DFT results

Am2CoAl4Ge2 (I4/mmm)
functional: the Hubbard-I limit (on PBEsol, with multiplets scaled as the lanthanides' are)
f-ion valence in the Hubbard-I approximation: 3
Hubbard-I charge-transfer energy ΔCT (filled bands → f shell): 1.6 eV

Ba2PrSbO6 (R-3)
functional: the Hubbard-I limit (on PBEsol, with multiplets scaled to measurement)
f-ion valence in the Hubbard-I approximation: 3
Hubbard-I charge-transfer energy ΔCT (filled bands → f shell): 5.7 eV

DyZnGa (P6_3/mmc)
functional: the Hubbard-I limit (on PBEsol, with multiplets scaled to measurement)
f-ion valence in the Hubbard-I approximation: 3
Hubbard-I charge-transfer energy ΔCT (filled bands → f shell): 2.3 eV

BaSm4Si3O12Se (P6_3)
functional: the Hubbard-I limit (on PBEsol, with multiplets scaled to measurement)
f-ion valence in the Hubbard-I approximation: 3
Hubbard-I charge-transfer energy ΔCT (filled bands → f shell): 3.7 eV

Ca3EuO4 (P4/mmm)
functional: the Hubbard-I limit (on PBEsol, with multiplets scaled to measurement)
f-ion valence in the Hubbard-I approximation: 2

Dy2MgSe4 spinel
functional: the Hubbard-I limit (on PBEsol, with multiplets scaled to measurement)
f-ion valence in the Hubbard-I approximation: 3
Hubbard-I charge-transfer energy ΔCT (filled bands → f shell): 3.4 eV

Eu3InO (Pm-3m)
functional: the Hubbard-I limit (on PBEsol, with multiplets scaled to measurement)
f-ion valence in the Hubbard-I approximation: 2

NpTi2O6 (C2/m)
functional: the Hubbard-I limit (on PBEsol, with multiplets scaled as the lanthanides' are)
f-ion valence in the Hubbard-I approximation: 4
Hubbard-I charge-transfer energy ΔCT (filled bands → f shell): 2.1 eV

CaEuN2 (C2/m)
functional: the Hubbard-I limit (on PBEsol, with multiplets scaled to measurement)
f-ion valence in the Hubbard-I approximation: 3
Hubbard-I charge-transfer energy ΔCT (filled bands → f shell): 1.0 eV

Sm3SbO3 (C2/m)
functional: the Hubbard-I limit (on PBEsol, with multiplets scaled to measurement)
f-ion valence in the Hubbard-I approximation: 3
Hubbard-I charge-transfer energy ΔCT (filled bands → f shell): 2.8 eV